Formula; Symmetry; Method; Average volume per atom [Å³/atom]; measured
ZrTe3O8; Ia-3; LDA; 14; volume 15.06 Å³/atom (293 K, diffraction)
TlAsS2; P21/c; SCAN; 27; volume 25.73 Å³/atom (diffraction)
IrGe; Pnma; vdW-DF3-opt2; 16; volume 15.37 Å³/atom (diffraction)
SrMgF4; P2_1, monoclinic; BLYP; 14; volume 13.20 Å³/atom (150 K, diffraction)
GdAlO3 perovskite; -; vdW-DF3-opt2; 10; volume 10.38 Å³/atom (295 K, diffraction)
RuSe2; Pa-3, cubic; SCAN; 18; volume 17.42 Å³/atom (diffraction)
SrMg3SiN4; I4_1/a, tetragonal; GGA-PBE; 13; volume 12.40 Å³/atom (293 K, diffraction)
chalcopyrite CdSiP2; -; r²SCAN; 21; -
tetragonal TiRh; -; HSE; 15; volume 14.95 Å³/atom (diffraction)
bytízite (Cu3SbSe3); -; r2SCAN+rVV10; 20; volume 20.70 Å³/atom (diffraction)
Zn2GeO4; R-3, rhombohedral; vdW-DF3-opt2; 13; volume 13.41 Å³/atom (diffraction)
Tm2CdS4 thiospinel; -; B3LYP; 25; -
alpha-BeSO4; -; r2SCAN0; 12; volume 11.59 Å³/atom (diffraction)
LiMgPO4; Pnma, orthorhombic; revPBE; 11; volume 10.05 Å³/atom (diffraction)
cubic Rb2TeBr6; -; r2SCAN+D3; 34; -
Cs2Cd3Te4; Ibam; MS2; 39; volume 37.08 Å³/atom (diffraction)